Within revPBE+D3(BJ), rhombohedral ordered Ga0.5Al1.5O3 [R32, rhombohedral] is found to have a computed energy gap of 4.5 eV. Experiment gives Ga0.5Al1.5O3 (alloy, R-3c) a band gap of 7.88 eV (film, XPS energy-loss onset). cubic zinc monoxide (ZnO) [F-43m, cubic] (+3% uniaxial strain along [111]) was studied in Tersoff (force field) (remark: without LO-TO splitting), where its ω_max(Γ) equals 649 cm⁻¹. In the lab, ZnO (P63mc) shows a highest zone-centre phonon of 552 cm⁻¹ (the silent B1 mode, at 10 K, by inelastic neutron scattering, on a single crystal).